First-principles data

Compound & Symmetry & Case & Method & Atomic volume [Å3/atom] & experimental value \\
\hline
rhombohedral ULa₆O₁₂ & R3̄, rhombohedral & +1.5% equibiaxial strain in (0001) & r2SCAN & 17.0 & unstrained ULa6O12 (R-3): volume 16.62 Å³/atom (diffraction) \\
cubic ordered Hg₀.₇₅Cd₀.₂₅S & P4̄3m, cubic & - & AM05 & 25.8 & - \\
orthorhombic Sc₁₀Sb₃P₅Te₂ & Amm2, orthorhombic & - & r2SCAN & 22.3 & - \\
orthorhombic Hf₂BiScBa₂O₉ & Cmmm, orthorhombic & - & HSE06 & 14.0 & - \\
hexagonal Ta₂SiC & P6₃/mmc, hexagonal & - & PBEsol & 13.5 & - \\
orthorhombic ordered HgSe₀.₁₂₅Te₀.₈₇₅ & Pmm2, orthorhombic & - & LDA & 33.7 & - \\
tetragonal WAsBi & I4/mmm, tetragonal & - & rev-vdW-DF2 & 22.4 & - \\
monoclinic FeCaSrN₂ & C2/m, monoclinic & uniaxial strain ∥ [100]: -0.75% & PET-OMat-S (machine-learned potential) & 17.5 & - \\